Calculated properties

1. V [Im-3m, #229]: PBE0 mean atomic volume 13 Å3/atom [observed: volume = 13.85 Å³/atom (300 K, diffraction)]
2. Gd(NO3)(OH)2 [P21, #4]: BEEF-vdW unit-cell edge length a 6.522 Å, unit-cell parameter b 3.788 Å, c 8.039 Å, ∠(a, c) 95.75 degrees